Computed values

| Formula | Space group | Case | measured | Theory | Result |
|---|---|---|---|---|---|
| NW | P63mc | - | NW (P-6m2): volume 10.23 Å³/atom (diffraction) | DFT-PBE | average volume per atom 10.3 Å³ per atom |
| NiSb3 | Im-3 | on the lattice of RhSb3 | - | revPBE | D(E) averaged from about 0.4 eV below to about 0.4 eV above E_F 0.532 states/eV per atom |